Sc₂TiSnO₆ (No. 11); r²SCAN+rVV10; volume 13.5 Å3/atom
o-lithium manganese(III) oxide; r²SCAN+U; volume 9.2 Å3/atom [expt.: volume = 9.23 Å³/atom (diffraction)]
Ag₂CuPO₄ (No. 129); r²SCAN+rVV10; heat of formation -1.16 eV per atom
GaB (Fmmm); r2SCAN; heat of formation 0.34 eV per atom